First-principles data

According to WC, titanium monotelluride (TiTe) (F-43m) has a largest spin moment on one atom of 1.520 μB. According to LDA, MnCuO2 (P-1) (under an applied pressure of 10 GPa) has a largest spin moment on one atom of 3.119 μB. In the lab, MnCuO2 (triclinic, magnetically ordered, P-1) at ambient pressure shows an ordered moment of 3.05 μB (powder, for Mn, earlier neutron diffraction).